DFT results

PET-OMat-S (machine-learned potential) predicts that Mn$_{5}$In (#65) has a G$_{Hill}$ of 64.49 GPa, an E$_{VRH}$ of 165.4 GPa, a ν$_{VRH}$ of 0.282, a polycrystalline longitudinal sound velocity of 5.056 km s⁻¹, a polycrystalline transverse sound velocity of 2.785 km s⁻¹ and an elastic Debye temperature θ$_{D}$ of 393.4 K.

DFT-PBEsol predicts that pre-perovskite PbTiO$_{3}$ (at p = 15 GPa) has a volume per atom of 12.3 Å³ per atom. In experiments on PbTiO3 (I4/m) at ambient pressure, the volume is 14.65 Å³/atom (293 K, diffraction).

DFT-r2SCAN predicts that LaMnTiGe$_{2}$ (#119) (remark: doubtful; without LO-TO splitting) has a maximum zone-center phonon frequency (no LO-TO splitting) of 269 cm^-1.

DFT-r2SCAN gives Ru$_{4}$CoPt$_{3}$Al$_{8}$ (#139) a density of electronic states g(E) within roughly 0.4 eV on either side of the Fermi level of 0.173 states/eV per atom.

SCAN gives CaTiIrGa (F-43m) (remark: doubtful) a hole effective mass m$_{h}$* harmonically averaged over directions of 0.915 m_e.

DFT-PBEsol predicts that CaIrO3-type Ga$_{2}$O$_{3}$ (#63) has a theoretical E$_{gap}$ of 1.44 eV. When Ga2O3 (β, C2/m) is measured, the band gap is 4.85 eV.

DFT-PBEsol predicts that HfWMn4 (P-3m1) has a formation energy per atom of -0.19 eV per atom.

LAK gives In$_{2}$Si$_{2}$O$_{7}$ (#12) a theoretical E$_{gap}$ of 3.81 eV.

DFT-r2SCAN gives Ti$_{2}$Rh$_{4}$Ni$_{2}$B (#139) (uniaxial [110] strain of +1%) an average transverse strain of -0.341 %.

DFT-HSE06 gives Ag$_{2}$InAsS$_{4}$ (#82) a theoretical min. direct gap of 2.041 eV.

DFT-PBEsol gives VNb (Pmm2) an elastic Debye temperature θ$_{D}$ of 240.3 K. Experiment gives VNb (alloy, Im-3m) a Debye temperature of 300 K (calorimetric, T³ term of normal-state heat capacity).

DFT-r2SCAN predicts that Fe$_{3}$Si$_{4}$ (#12) (in the ferromagnetic phase) has a theoretical E$_{gap}$ of 0.00 eV.

DFT-PBEsol gives V$_{2}$Ir$_{3}$Zn (#123) (at p = 3 GPa) a volume per atom of 13.4 Å³ per atom.

rVV10 predicts that NbW$_{2}$S$_{3}$Te$_{2}$Se (#8) has a density of electronic states g(E) within roughly 0.2 eV on either side of the Fermi level of 0.403 states/eV per atom.

PET-OMat-S (machine-learned potential) gives Sr$_{2}$AuP (#160) a bulk elastic modulus of 27 GPa.

DFT-r2SCAN gives Ba$_{6}$Bi$_{3}$N$_{2}$ (#139) (uniaxial [110] strain of +1%) a volume per atom of 37.9 Å³ per atom.

BLYP predicts that hexagonal ZrO (#189) has a density of electronic states g(E) within roughly 0.2 eV on either side of the Fermi level of 0.062 states/eV per atom.

r²SCAN+rVV10 gives Cs$_{3}$SO$_{4}$F (#215) (remark: doubtful) a hole effective mass m$_{h}$* harmonically averaged over directions of 2.639 m_e.

DFT-PBEsol predicts that TiCo (Pm-3m) (+2% biaxial strain in the (110) plane, other dimensions held) has a density of electronic states g(E) within roughly 0.2 eV on either side of the Fermi level of 1.117 states/eV per atom, a mean Fermi velocity ⟨v$_{F}$⟩ of 3.140 10⁵ m/s, a DOS spin polarization near E$_{F}$ of 16.85 %, a largest local spin magnetic moment μ$_{spin}$ of 0.833 μ_B, a total energy per atom referenced to zero strain of 12.67 meV/atom and a direction-averaged in-plane stress σ$_{ip}$ (positive for tension) of 7.531 GPa.

DFT-r2SCAN gives AgGa6Sn (P4/mmm) a density of electronic states g(E) within roughly 0.2 eV on either side of the Fermi level of 0.372 states/eV per atom.

DFT-r2SCAN predicts that InNbCN (#187) has a formation energy per atom of 0.00 eV per atom.

DFT-r2SCAN predicts that MnCrIr$_{2}$ (#10) has an optical reflectivity at a wavelength of 589 nm of 67.69 %, a real part of the complex refractive index at 589 nm of 5.690, an imaginary refractive index (589 nm) of 5.069, a real part of the complex refractive index at 193 nm of 0.986 and an imaginary refractive index (193 nm) of 2.727.

RS-DDH gives SrPbBi$_{4}$O$_{8}$ (#8) a theoretical E$_{gap}$ of 3.34 eV.

DFT-r2SCAN predicts that Mn2Ir5Rh5 (Pmmm) (+3% shear strain between [010] and [100]) has a density of electronic states g(E) within roughly 0.4 eV on either side of the Fermi level of 0.953 states/eV per atom, a DOS spin polarization near E$_{F}$ of 26.03 % and a largest local spin magnetic moment μ$_{spin}$ of 3.468 μ_B.

DFT (LDA) predicts that ZrSiSe$_{4}$ (#88) (remark: doubtful: it includes the strain energy of another functional's geometry) has a formation energy per atom of -0.75 eV per atom.

LAK gives ordered In$_{0.8}$Al$_{0.2}$P$_{0.8}$Sb$_{0.2}$ (#44) (+3% equibiaxial strain in (001), other strain components zero) a total energy per atom referenced to zero strain of 19.15 meV/atom and a direction-averaged in-plane stress σ$_{ip}$ (positive for tension) of 3.689 GPa.

DFT-PBEsol predicts that Zn$_{3}$Sn$_{2}$Se$_{2}$Te$_{3}$ (#12) has a bulk elastic modulus of 46 GPa.

HSE06+D3 gives tetradymite-type Bi2Te2Se (R-3m) (-0.75% uniaxial strain along [1-100]) a theoretical min. direct gap of 0.664 eV, a total energy per atom referenced to zero strain of 0.327 meV/atom and a uniaxial stress (tension positive) of -0.413 GPa. As measured, unstrained Bi2Te2Se (kawazulite, rhombohedral tetradymite-type, R-3m) has a band gap of 0.3 eV (single crystal, 295 K, infrared reflectance with Kramers-Kronig analysis).

DD-RSH-CAM predicts that Sr$_{2}$AlTaO$_{6}$ (#123) (P4/mmm atomic arrangement with 33% mixed pairs) has a median optical transition energy of 12.05 eV.

DFT-HSE06 gives Ta$_{8}$Ge (#139) (lattice fixed to that of Ta$_{8}$Sn) a theoretical E$_{gap}$ of 0.00 eV.

MACE-MPA-0 (machine-learned potential) predicts that RhPd$_{4}$Zn$_{5}$ (#123) (uniaxial [001] strain of +3%) has a volume per atom of 14.3 Å³ per atom.

DFT-HSE06 gives LaAlSe$_{2}$ (#8) (at p = 3 GPa) (remark: doubtful) a theoretical min. direct gap of 1.021 eV.